Calculated properties

1. rock salt PbSe (space group Fm-3m): PBEsol volume per atom 28.4 Å3/atom; vs lab value: volume 28.71 Å³/atom (diffraction)
2. H4Na2Pd (space group I4/mmm): PBEsol volume per atom 12.9 Å3/atom
3. AlNbO4 (space group Cmmm): PBE volume per atom 10.6 Å3/atom
4. NaRbS3 (space group Cmc21): revTPSS volume per atom 28.6 Å3/atom
5. InLa2Ni2 (space group P4/mbm): PBEsol volume per atom 21.6 Å3/atom
6. tetragonal O3SrTi: SevenNet-0+D3(BJ) (machine-learned potential) volume per atom 12.0 Å3/atom; vs lab value: volume 11.84 Å³/atom (diffraction)
7. Zr3RuW2Si3 (space group Amm2): PET-OMat-S (machine-learned potential) volume per atom 16.6 Å3/atom
8. C3V2Zr (space group Immm): PBEsol volume per atom 10.1 Å3/atom
9. TiOBr (space group Pmmn): r2SCAN+rVV10 volume per atom 17.9 Å3/atom; vs lab value: volume 18.77 Å³/atom (diffraction)
10. TaAl (space group P4/mmm): PBEsol volume per atom 16.4 Å3/atom
11. theta-Al2O3 (space group C2/m): SevenNet-0 (machine-learned potential) volume per atom 9.6 Å3/atom; vs lab value: volume 9.37 Å³/atom (diffraction)
12. BC8 Si: PET-OMAD-S (machine-learned potential) volume per atom 18.0 Å3/atom; vs lab value: volume 18.26 Å³/atom (diffraction)
13. AsGaIn3P3 (space group Cm): PBE volume per atom 25.7 Å3/atom
14. Al2GaP3 (space group Cmc21): PBE volume per atom 20.9 Å3/atom
15. Al (space group I4/mmm): PET-MAD-S 1.6 (machine-learned potential) volume per atom 15.9 Å3/atom; vs lab value: Al (Fm-3m): volume 16.60 Å³/atom (diffraction)
16. inverse perovskite BaF3Li: SevenNet-l3i5 (machine-learned potential) volume per atom 13.4 Å3/atom
17. Al5As5GaP (space group Pmm2): PBE volume per atom 23.1 Å3/atom
18. AlGaO3 (space group R32): PBE volume per atom 9.5 Å3/atom
19. HfZrNiP (space group P21/m): PET-OMat-S (machine-learned potential) volume per atom 16.5 Å3/atom
20. orthorhombic P2W: PBE volume per atom 14.9 Å3/atom; vs lab value: volume 14.64 Å³/atom (diffraction)
21. ReO3-type O3W: r2SCAN volume per atom 13.7 Å3/atom; vs lab value: O3W (P21/c): volume 13.24 Å³/atom (diffraction)
22. Cd4HgMgS2Se4 (space group Cm): SevenNet-0 (machine-learned potential) volume per atom 28.4 Å3/atom
23. InS2Tl-II: PET-MAD-S 1.6 (machine-learned potential) volume per atom 24.3 Å3/atom; vs lab value: volume 23.39 Å³/atom (diffraction)
24. Na6SSe3Zn (space group P63mc): PET-OMat-S (machine-learned potential) volume per atom 24.4 Å3/atom
25. InYAl2N4 (space group P3m1): PET-OMAD-S+D3(BJ) (machine-learned potential) volume per atom 13.2 Å3/atom
26. wurtzite AgBr (space group P63mc): PBEsol volume per atom 28.9 Å3/atom; vs lab value: AgBr (Fm-3m): volume 24.04 Å³/atom (diffraction)
27. CdHgSTe (space group R3m): Stillinger-Weber (force field) volume per atom 29.1 Å3/atom
28. Al3As3In3P2Sb (space group P31m): PET-OMat-S+D3(BJ) (machine-learned potential) volume per atom 25.5 Å3/atom
29. AgBi2Hf6 (space group P-62m): MACE-MPA-0 (machine-learned potential) volume per atom 22.3 Å3/atom
30. AlAs8Ga5In2 (space group Cm): r2SCAN volume per atom 24.2 Å3/atom
31. Ge2PdPt (space group Pmn21): PBE volume per atom 16.8 Å3/atom
32. CLi (space group Immm): PET-OMAD-S (machine-learned potential) volume per atom 11.4 Å3/atom; vs lab value: volume 11.99 Å³/atom (diffraction)